First-principles data

monoclinic NaTaBr6 (#12) by DFT-r2SCAN (remark: doubtful: it includes the strain energy of another functional's geometry) → formation energy -1.38 eV per atom
orthorhombic TaPd5Ag2 (#69) by DFT-PBEsol → density of states within about 0.4 eV of the Fermi level 0.437 states/eV per atom
monoclinic Sc4TiO4Se4 (#12) by DFT-PBEsol → formation energy -2.55 eV per atom
tetragonal Hf2PdAg3 (#99) by optPBE-vdW → density of states within about 0.4 eV of the Fermi level 0.449 states/eV per atom
orthorhombic HfRhAl (#62), (1 0 0) slab, 12.6 Å film by DFT-HSE06 → work function 3.20 eV
Zr6CO2, (10-10)-oriented film, about 15 Å thick (on the ordered crystal's own axes), with S for the outermost O by DFT-HSE06 → work function 3.30 eV
L21 VNi2Ga, Ti replacing vanadium, 1 in 8 by DFT-PBEsol → substitution energy -1.08 eV
MnPd10 (C2/m) by PBEsol+DMFT → largest lasting moment of a d shell in the paramagnet 4.115 μB, largest instantaneous moment of a d shell 4.191 μB
Sn3Ge4 (R-3m), Ga substituting for Ge (site 2 of 4), 1 in 24 by DFT-r2SCAN → density of states within about 0.4 eV of the Fermi level 0.117 states/eV per atom
orthorhombic GdCuO3 (#62), (1 0 0) slab, 9.4 Å film by DFT-r2SCAN → ionization energy 5.79 eV
orthorhombic K2Ni3S4 (#70), (0 1 0) slab, 5.0 Å film by DFT-r2SCAN → electron affinity 3.31 eV
monoclinic RuCl2Br (#9), neutral Cl vacancy (site 1 of 2), 32-atom cell by HSE06+D3(BJ) → density of states within about 0.4 eV of the Fermi level 0.291 states/eV per atom
layered perovskite Sr2TiO4, (0 0 1) slab, 12.5 Å film by TPSS → calculated band gap 2.16 eV; vs experiment: bulk Sr2TiO4 (K2MgF4-type layered perovskite, I4/mmm): band gap 3.46 eV (powder, diffuse reflectance spectroscopy)
rhombohedral MoRu10Co (#148) by DFT-HSE06 → density of states within about 0.4 eV of the Fermi level 0.807 states/eV per atom
orthorhombic TiNb2Co8Al (#42) by SevenNet-0 (machine-learned potential) → transverse speed of sound in a polycrystal 2.553 km/s, elastic Debye temperature 371.1 K
monoclinic Sc5MoN6 (#12), P replacing N (site 2 of 2), 1 in 18 by DFT-r2SCAN → lattice constant a 5.507 Å, lattice constant b 9.523 Å, lattice constant c 5.507 Å, mean distance from the doped site to its 6 nearest neighbours 2.386 Å, change in volume per atom 3.393 %